| compound | symmetry | case | measured | theory | volume [Å³ per atom] |
|---|---|---|---|---|---|
| RbPb₂PBr₂ | P-6m2 | -2% biaxial strain in the (0001) plane | - | PET-MAD-S 1.6 (machine-learned potential) | 31.5 |
| wurtzite AlN | P6₃mc | -0.8% biaxial strain in the (10-10) plane | unstrained AlN (P63mc): volume = 10.43 Å³/atom (diffraction) | LDA | 10.0 |
| GaS | P-6m2 | - | GaS (P63/mmc): volume = 21.57 Å³/atom (diffraction) | PBE+D3(BJ) | 21.7 |
| CsMnBi | P4/nmm | - | - | r²SCAN | 36.6 |
| HfMoN₂ | P-6m2 | at 15 GPa | - | GGA-PBEsol | 10.2 |
| MgZn₂O₃ | C2/m | -0.8% uniaxial strain along [100] | - | PET-OMat-S (machine-learned potential) | 10.0 |
| ordered In₀.₅Al₀.₅P | R3m | -2.4% uniaxial strain along [11-20] | - | r²SCAN+rVV10 | 22.6 |
| Li₈HfO₆ | R-3 | at 9 GPa | - | GGA-PBEsol | 8.1 |